Simulation summary

## cubic double perovskite MoCaBa₂O₆, +1.5% biaxial strain in the (001) plane
SCAN results
energy relative to the unstrained structure: 4.845 meV atom⁻¹
direction-averaged in-plane stress σ_ip (positive for tension): 3.851 GPa

## ordered HfS₁.₅Se₀.₅, 2D form
DFT (PBEsol) results
electron effective mass m*: 0.36 m₀

## Sc3AlB2N6 in Cm
hybrid DFT (HSE06) results
theoretical energy gap: 3.2 eV

## Cu4Mg4AsP3 in P-43m
DFT (PBE) results
directionally averaged hole effective mass (harmonic mean): 0.167 m₀

## CdY₄As₄S in No. 160, +2% uniaxial strain along [0001]
DFT (PBE) results
electron effective mass m*: 0.35 m₀

## ZnMgSSe in No. 160, on the lattice of CdZnSSe
DFT (PBE) results
theoretical minimum direct energy gap: 1.503 eV

## CaCu5-type lanthanum pentanickel, +1% biaxial strain in the (0001) plane
DFT (PBEsol) results
a-axis length: 4.963 angstrom
unit cell dimension c: 3.889 angstrom
density ρ: 8.653 g/cm^3
average nearest-neighbor distance: 2.490 angstrom
minimum distance from La to its nearest neighbors: 2.866 angstrom
maximum distance from La to its first-shell neighbors: 3.153 angstrom
experiment: unstrained LaNi5 (CaCu5 type, P6/mmm): density = 8.3 g/cm³ (X-ray density from lattice constants); unstrained LaNi5 (P6/mmm): a = 5.013, c = 3.987 Å (diffraction)

## In₂GeSiO₇ in No. 8, +1.6% biaxial strain in the (001) plane
MACE-MPA-0 (machine-learned potential) results
mean atomic volume: 13 Å³/atom

## Ag₂I₃ in No. 167, at 8 GPa
DFT (r2SCAN) results
density of states N(E) averaged over approximately E_F ± 0.2 eV: 0.781 states/eV per atom

## galena (lead sulfide) in No. 225
PET-OMat-S (machine-learned potential) results
mean atomic volume: 27 Å³/atom
experiment: volume = 25.98 Å³/atom (200 K, diffraction)

## Cu₉CoBaSi₄ in No. 12
DFT (PBE) results
maximum site-projected spin moment: 0.000 μ_B

## SnSiO4 in Cmmm, +1.5% biaxial strain in the (001) plane
DFT (LDA) results
theoretical energy gap: 1.8 eV

## MgCu3O4 in P-43m, at 8 GPa
MS2 results
density of states N(E) averaged over approximately E_F ± 0.2 eV: 0.520 states/eV per atom
electron spin polarization in an energy window around E_F: -87.07 %
maximum site-projected spin moment: 0.645 μ_B

## ordered ZnSe₀.₈₇₅Te₀.₁₂₅ in No. 160
DFT (LDA) results
directionally averaged hole effective mass (harmonic mean): 0.273 m₀

## L12 AuNi₃
DFT (LDA) results
formation energy per atom: 0.1 eV per atom

## Si₂CN₄ in No. 41
DFT (PBEsol) results
remark: doubtful
formation energy per atom: -0.7 eV per atom

## ordered In₀.₅Al₀.₅N in No. 156
PBE0@PBE results
theoretical minimum direct energy gap: 2.290 eV
experiment: In0.5Al0.5N (alloy, wurtzite, P63mc): optical gap = 2.56 eV (film, sputtered on sapphire, degenerate n-type 10^20-10^21 cm-3, Burstein-Moss shifted)

## MnCdTe₂ in No. 8, +3.6% uniaxial strain along [010], other dimensions held
DFT (PBEsol) results
average nearest-neighbor distance: 2.729 angstrom
minimum distance from Mn to its nearest neighbors: 2.699 angstrom
maximum distance from Mn to its first-shell neighbors: 2.752 angstrom

## KNaCo4Se4 in C2/m, -1.5% biaxial strain in the (001) plane
DFT (PBE) results
density of states N(E) averaged over approximately E_F ± 0.2 eV: 0.795 states/eV per atom
electron spin polarization in an energy window around E_F: 28.57 %
maximum site-projected spin moment: 0.900 μ_B
energy relative to the unstrained structure: 2.521 meV atom⁻¹
direction-averaged in-plane stress σ_ip (positive for tension): -1.315 GPa

## SrSO3 in P21/m
DFT (r2SCAN) results
formation energy per atom: -2.4 eV per atom
experiment: SrSO3 (phase not stated): formation enthalpy = -1177 kJ/mol (298 K)

## NbW in Cmmm
DFT (PBEsol) results
minimum optical phonon frequency ω_min at the Γ point (imaginary modes negative): 168.4 cm⁻¹

## Ge3C in P-4m2
DFT (LDA) results
elastic modulus C44: 84.78 GPa
ν_H: 0.226
empirically predicted hardness H_V: 10.27 GPa
longitudinal wave speed c_L in a polycrystal: 5.810 km/s
S-wave velocity of the polycrystalline material: 3.457 km/s
elastic-constant Debye temperature T_D: 445.2 K

## Al4P2AsSb in Pmm2, +1.5% uniaxial strain along [001]
DFT (PBEsol) results
a-axis length: 4.006 angstrom
b-axis lattice constant: 8.021 angstrom
unit cell dimension c: 5.767 angstrom
density ρ: 3.285 g/cm^3
average nearest-neighbor distance: 2.438 angstrom
minimum distance from Al to its nearest neighbors: 2.409 angstrom

## Au5Sn in R32, +1.6% biaxial strain in the (10-10) plane, other dimensions held
DFT (PBEsol) results
density of states N(E) averaged over approximately E_F ± 0.2 eV: 0.278 states/eV per atom
direction-averaged in-plane stress σ_ip (positive for tension): 4.447 GPa

## B2AsSb in P3m1, -2.4% biaxial strain in the (0001) plane
HSE06@PBE results
theoretical energy gap: 1.1 eV

## Mg₂GeSiN₄ in No. 7, +2% uniaxial strain along [100]
rSCAN results
theoretical minimum direct energy gap: 4.285 eV

## Al₂GaBN₄ in No. 1
PET-MAD-S 1.6 (machine-learned potential) results
remark: doubtful: the cells may differ in a second way, such as a distortion that only some of them made, so their differences needn't come from the stated change
formation energy per atom: -1.2 eV per atom

## HfSi₂O₆ in No. 5
HSE06@PBE results
theoretical energy gap: 6.7 eV

## TiSrN₂ in No. 129
DFT (PBE) results
mean atomic volume: 15 Å³/atom

## Ti2CN in P4/mmm, at 6 GPa
DFT (PBEsol) results
ΔV/V: -2.003 %

## Ag₃Li in No. 194, +3% biaxial strain in the (0001) plane
DFT (PBEsol) results
a-axis length: 5.802 angstrom
unit cell dimension c: 4.543 angstrom
density ρ: 8.289 g/cm^3
average nearest-neighbor distance: 2.811 angstrom
minimum distance from Li to its nearest neighbors: 2.811 angstrom
maximum distance from Li to its first-shell neighbors: 2.901 angstrom

## TiZrLa₂O₇ in No. 36, +1% uniaxial strain along [100]
DFT (PBEsol) results
a-axis length: 4.029 angstrom
b-axis lattice constant: 26.91 angstrom
unit cell dimension c: 5.517 angstrom
density ρ: 5.873 g/cm^3
average nearest-neighbor distance: 2.051 angstrom
minimum distance from Ti to its nearest neighbors: 1.811 angstrom